{"compound": "BaSrZrTiO6", "space_group": "F-43m", "method": "PBEsol", "lattice parameter along the a axis [Å]": 8.087}
{"compound": "trigonal BaSi2", "space_group": "P-3m1", "method": "PBE", "lattice parameter along the a axis [Å]": 4.083, "c [Å]": 5.348, "ρ [g/cm3]": 4.162, "avg. NN distance rNN [Å]": 2.741, "smallest interatomic separation [Å]": 2.450, "measured": "a = 4.047, c = 5.33 Å (experimental value quoted from Evers), density = 4.26 g/cm³ (high-pressure form, EuGe2 type)"}